{"formula": "Ta₄MnP", "sg": "P4/mcc", "xc": "MACE-MPA-0 (machine-learned potential)", "shear modulus (Hill average) [GPa]": 93.47, "Young's modulus (Hill average) [GPa]": 252.2, "elastic constant C11 [GPa]": 404.6, "elastic constant C12 [GPa]": 201.4, "elastic constant C13 [GPa]": 226.8, "elastic constant C33 [GPa]": 389.3}
{"formula": "ordered Zr₀.₅Ti₀.₅TaCo", "sg": "Cmmm", "case": "periodic 1/1 multilayer", "xc": "MACE-MPA-0 (machine-learned potential)", "shear modulus (Hill average) [GPa]": 48.03, "Young's modulus (Hill average) [GPa]": 132.2, "Poisson's ratio (Hill average)": 0.376, "longitudinal speed of sound in a polycrystal [km/s]": 4.744, "transverse speed of sound in a polycrystal [km/s]": 2.112, "elastic Debye temperature [K]": 282.1}
{"formula": "LiCuGeSe₃", "sg": "P1", "case": "periodic 2/2 multilayer", "xc": "DFT-PBEsol", "remark": "doubtful: the gap is so narrow that the bands may be crossed or inverted", "computed band gap [eV]": 0.1}
{"formula": "Po3P2", "sg": "R-3m", "xc": "rev-vdW-DF2", "remark": "doubtful", "density of states within about 0.4 eV of the Fermi level [states/eV per atom]": 0.338}
{"formula": "TiPt₄", "sg": "R3̄m", "xc": "PBEsol+DMFT", "largest lasting moment of a d shell in the paramagnet [μB]": 0.133, "largest instantaneous moment of a d shell [μB]": 1.607, "mass enhancement of the quasiparticles": 1.045}
{"formula": "AgGaS₂", "sg": "P3m1", "xc": "DFT (LDA)", "remark": "doubtful: it includes the strain energy of another functional's geometry", "energy of formation [eV per atom]": -0.5, "measured": "AgGaS2 (I-42d): formation enthalpy -302.8 kJ/mol (298 K, EMF)"}
{"formula": "Ca₄Zn₂Al", "sg": "R3̄m", "xc": "DFT-HSE06", "energy of formation [eV per atom]": -0.1}
{"formula": "WPtCu", "sg": "P4/nmm", "xc": "MACE-MPA-0 (machine-learned potential)", "bulk modulus [GPa]": 198}
{"formula": "FeB-type TiSi", "sg": "Pnma", "xc": "MACE-MPA-0 (machine-learned potential)", "energy of formation [eV per atom]": -0.8, "measured": "formation enthalpy -143 kJ/mol (mass spectrometry)"}
{"formula": "B2 PdAl", "sg": "Pm-3m", "xc": "DFT (LDA)", "volume [Å³ per atom]": 14}
{"formula": "ordered YCo₂Si₀.₅Ge₀.₅", "sg": "Amm2", "case": "periodic 1/1 multilayer", "xc": "DFT-r2SCAN", "remark": "doubtful", "energy of formation [eV per atom]": -0.5}
{"formula": "Cr₃Sn", "sg": "P6₃/mmc", "xc": "MGGAC", "density of states within about 0.4 eV of the Fermi level [states/eV per atom]": 0.780}
{"formula": "ZrVCN", "sg": "Pmma", "xc": "DFT-r2SCAN", "energy of formation [eV per atom]": -1.0}
{"formula": "IrAl₅", "sg": "P4/mmm", "xc": "DFT-HSE06", "remark": "doubtful: it includes the strain energy of another functional's geometry", "energy of formation [eV per atom]": -0.4}
{"formula": "L12 Pt3Ga", "sg": "Pm-3m", "xc": "optPBE-vdW", "remark": "doubtful: it includes the strain energy of another functional's geometry", "energy of formation [eV per atom]": -0.4, "measured": "formation enthalpy -165 kJ/mol (powder, direct synthesis calorimetry at 1373 K)"}
{"formula": "SrAsH", "sg": "R3m", "xc": "PBEsol+D3(BJ)", "hole mass (harmonic mean over directions) [m_e]": 0.219, "shear modulus (Hill average) [GPa]": 24.71, "Young's modulus (Hill average) [GPa]": 62.10, "elastic constant C11 [GPa]": 77.52, "elastic constant C12 [GPa]": 27.07, "elastic constant C13 [GPa]": 28.00}
{"formula": "ordered CaPbAs₀.₅P₀.₅", "sg": "P4mm", "xc": "r2SCAN+D3(BJ)", "density of states within about 0.4 eV of the Fermi level [states/eV per atom]": 0.225}
{"formula": "TiNbC", "sg": "P-3m1", "case": "4 + 4 superlattice", "xc": "DFT-HSE06", "energy of formation [eV per atom]": -0.7}
{"formula": "ordered Sn₀.₅Ge₀.₅O₂", "sg": "I4̄m2", "case": "periodic 1/1 multilayer", "xc": "MACE-MPA-0 (machine-learned potential)", "volume [Å³ per atom]": 13}
{"formula": "SrO2", "sg": "C2/c", "xc": "BEEF-vdW", "mean electron mass [electron masses]": 1.20}
{"formula": "LaBrClI", "sg": "Pm", "case": "periodic 3/3 multilayer", "xc": "SCAN+rVV10", "remark": "doubtful: it includes the strain energy of another functional's geometry", "energy of formation [eV per atom]": -2.5}
{"formula": "BaSnN₂", "sg": "I4̄2d", "xc": "DFT-PBEsol", "volume [Å³ per atom]": 18}
{"formula": "GeGaBiSe", "sg": "P3m1", "xc": "r2SCAN+D3(BJ)", "energy of formation [eV per atom]": -0.2}
{"formula": "W2IrRh", "sg": "Pmma", "case": "2 + 2 superlattice", "xc": "AM05", "density of states within about 0.4 eV of the Fermi level [states/eV per atom]": 0.638}